Calculated properties

Q: What does PBEsol give for GdCuO2 [No. 194] (biaxial ε_∥ = -2%, (0001) plane)?
A: The net magnetic moment μ is 1.8 μB/atom.

Task: estimate the HSE06 result for Co3N [No. 182] (biaxial ε_∥ = -0.75%, (11-20) plane).
Answer: net magnetic moment μ 1.0 μB/atom

Task: estimate the WC result for Mn3Pt2 [No. 123] (-1% uniaxial strain parallel to [100]) (remark: not the ground state; doubtful).
Answer: net magnetic moment μ 1.8 μB/atom

Task: estimate the HSE06 result for Heusler FeCo2Ge (+0.8% uniaxial strain parallel to [111]).
Answer: net magnetic moment μ 1.5 μB/atom
Experimentally, unstrained FeCo2Ge (Fm-3m) has a saturation moment per atom of 1.427 μB (polycrystal, 1.8 K, VSM).

Task: estimate the r2SCAN+rVV10 result for RuHCl6 [C2/m] (at 2 GPa).
Answer: net magnetic moment μ 0.0 μB/atom

Q: What does LDA+U give for SrGdAu2Ga2 [No. 164]?
A: The net magnetic moment μ is 1.2 μB/atom.

Q: What does LDA give for Fe2Si [P-3m1] (+1% biaxial strain in the (0001) plane, other dimensions held)?
A: The net magnetic moment μ is 0.6 μB/atom.

Q: What does LDA give for PbCrF6 [R-3m]?
A: The net magnetic moment μ is 0.2 μB/atom.